When BaPdRuO6 [P312] is calculated with r2SCAN, the mean Ba Bader volume is 25.6 Å3, the mean Pd Bader volume is 11.0 Å3, the mean Ru Bader volume is 9.6 Å3 and the mean O Bader volume is 14.6 Å3.
When C8H11NO7 [P-1] is calculated with r²SCAN+rVV10, the nearest-neighbour H–O distance is 0.97 Å, the nearest-neighbour H–N distance is 1.02 Å, the nearest-neighbour C–H distance is 1.08 Å, the nearest-neighbour C–O distance is 1.24 Å and the C–C nearest-neighbor distance is 1.38 Å.
We ran r²SCAN+U on La₂FePtO₆ [#2] and found that its single-crystal elastic constant C45 is 2.5 GPa, its single-crystal elastic constant C46 is 3.7 GPa and its single-crystal elastic constant C56 is -4.5 GPa.
When C12H16FeN2O8 [C2/m] is calculated with r²SCAN+rVV10, the convex hull distance ΔE_hull is 152 meV per atom, the cohesion energy is 4.83 eV atom⁻¹ and the volumetric mass density is 1.79 g cm⁻³.
When Zr₄Nb₂Ge₃C₃ [#15] is calculated with r2SCAN, the bare plasma frequency ωpl is 3.82 eV, the rms electron group velocity at EF is 4.71 ×10⁵ m/s, the ρ·λ is 17.1 ×10⁻¹⁶ Ω m², the lowest Drude plasma frequency is 2.73 eV, the maximum plasma frequency is 4.35 eV and the product of resistivity and electron mean free path along the most favourable axis is 13.6 ×10⁻¹⁶ Ω m².
When FeGa₂VO₆ [#15] is calculated with r²SCAN+U, the electron mass parallel to the c-axis is 2.1 mₑ and the electron mass parallel to the b-axis is 30 mₑ.
We ran HSE06 on C₁₀H₁₅N₅O₂ [#2] and found that its calculated minimum direct band gap is 3.99 eV and its calculated band gap in the presence of spin-orbit coupling is 3.95 eV.
We ran r2SCAN on LaPt₂Zn₉ [#141] and found that its lightness (L*) is 83, its a* (CIELAB colour) is -1, its colour coordinate b* is 7 and its CIELAB chroma C* is 7.
We ran r²SCAN+U on CuF2 [Pnma] and found that its volume is 11.7 Å³ per atom. Measurements on CuF2 (P21/c) find a volume of 11.57 Å³/atom (diffraction).
We ran r2SCAN on Ba₂RhPd₃Sn₄ [#115] and found that its Ba 5d partial density of states at the Fermi level per eV per Ba atom is 0.50, its Rh 4d partial density of states at the Fermi level per eV per Rh atom is 0.85, its Pd 4d partial density of states at the Fermi level per eV per Pd atom is 0.27, its Sn 5s partial density of states at the Fermi level per eV per Sn atom is 0.054 and its Sn 5p partial density of states at the Fermi level per eV per Sn atom is 0.61.
When LiCdInBr₄ [#11] is calculated with r²SCAN+rVV10, the ΔHf is -1.08 eV atom⁻¹.
When Mn₃RuIr₁₂ [#123] is calculated with r2SCAN, the magnetic moment is 0.00 μB per atom.
We ran r2SCAN on AgBi2S3F [P21/m] and found that its shear modulus G is 12.4 GPa, its elastic modulus (E) is 33.9 GPa, its Poisson's ratio ν is 0.37, its volumetric mass density is 6.97 g cm⁻³, its bulk modulus (K) is 37.5 GPa and its universal elastic anisotropy (AU) is 4.4.
We ran r²SCAN+U on Lu₂CuB₄O₁₀ [#14] and found that its avg. Bader charge (Lu) is 2.26 e, its avg. Bader charge (Cu) is 1.23 e, its avg. Bader charge (B) is 2.43 e and its avg. Bader charge (O) is -1.55 e.
We ran r²SCAN shifted to the HSE06 gap on calciotantite (CaTa₄O₁₁) and found that its refractive index extrapolated to infinite wavelength is 2.08, its high-frequency dielectric constant ε∞ is 4.34, its 589 nm refractive index is 2.13, its long-wavelength birefringence is 0.060, its Δn(589 nm) is 0.068 and its V-number is 30.
We ran r2SCAN on LaRh₂Al₃ [#63] and found that its R at λ = 450 nm is 44 %, its R at λ = 550 nm is 50 %, its R at λ = 633 nm is 55 % and its R at λ = 650 nm is 57 %.